Computed values

PET-OMat-S (machine-learned potential) predicts that Be₄HgTe₅ in I4̄ has a volume per atom of 25 Å^3/atom. HSE06 hybrid DFT gives Cd₂AsPTe₆ in Cm (using the Cd₂SbPTe₆ cell parameters) a calculated Eg of 0.0 eV. vdW-DF-cx gives Fe8Co7Ni in P4/mmm (+1% biaxial strain in the (001) plane) a density of states N(E) averaged over approximately EF ± 0.4 eV of 0.823 states/eV per atom, a spin polarisation near the Fermi level of -60.09 % and a largest on-site spin moment of 2.850 μ_B. r²SCAN+rVV10 gives HgPd₃ in Pm3̄m a density of states N(E) averaged over approximately EF ± 0.2 eV of 0.942 states/eV per atom, an average Fermi velocity of 3.594 10⁵ m/s, a shear modulus (VRH average) of 36.61 GPa, a Hill-averaged Young's modulus of 102.3 GPa, a single-crystal elastic constant C11 of 189.4 GPa and a single-crystal elastic constant C12 of 155.1 GPa. DFT-LDA predicts that WMoO6 in P4mm (remark: doubtful: it includes the strain energy of another functional's geometry) has a heat of formation of -2.3 eV/atom. MACE-MPA-0 (machine-learned potential) gives Ti3CN2 in Immm (+2.4% biaxial strain in the (010) plane) a total energy per atom referenced to zero strain of 20.70 meV atom⁻¹ and an average in-plane stress (tensile positive) of 13.38 GPa. r2SCAN meta-GGA gives Mg3MnZn2O6 in P3m1 (P3m1 order with 0% unlike pairs) a calculated Eg of 0.0 eV. DFT (PBE) gives InAlCdO4 in R3m a calculated smallest direct gap of 1.099 eV. DFT (PBEsol) gives ZnCdO₂ in P6̄m2 a density of states N(E) averaged over approximately EF ± 0.2 eV of 0.024 states/eV per atom. PBE+D3(BJ) gives TiWRe₂Te₈ in Pm a mean distance d_avg of the 8 nearest atoms from the Ti site of 2.785 Å. WC gives Zr₂NO in R3̄m (7.5 GPa) a density of states N(E) averaged over approximately EF ± 0.2 eV of 0.376 states/eV per atom and an average Fermi velocity of 7.619 10⁵ m/s. DFT (PBEsol) predicts that LuAlO3 in R3c (-0.8% biaxial strain in the (0001) plane) has an electron effective mass of 0.39 m0. When unstrained NbNaS2 (P63/mmc) is measured, the volume is 17.81 Å³/atom (diffraction). CHGNet 0.3.0 (machine-learned potential) predicts that NbNaS₂ in P6₃/mmc ((112̄0) plane strained biaxially by +3%) has a volume per atom of 19 Å^3/atom. DFT (PBEsol) predicts that MnNiTe2 in P-3m1 has a total magnetic moment per atom of 0.8 μB per atom. PW91 predicts that CuCo in Pm3̄m has a total magnetic moment per atom of 0.7 μB per atom. Measurements on AlLaO3 (R-3c) find a density of 6.51 g/cm³ (pseudocubic perovskite, single crystal, 298 K) and a = 3.78 Å (perovskite). r2SCAN meta-GGA predicts that rhombohedral AlLaO₃ in R3̄c has a density of 6.513 g/cm3, a mean nearest-neighbour (NN) spacing of 2.027 Å, an a-axis length of 5.368 Å, a c-axis length of 13.11 Å and a mean distance d_avg of the 3 nearest atoms from the La site of 2.523 Å.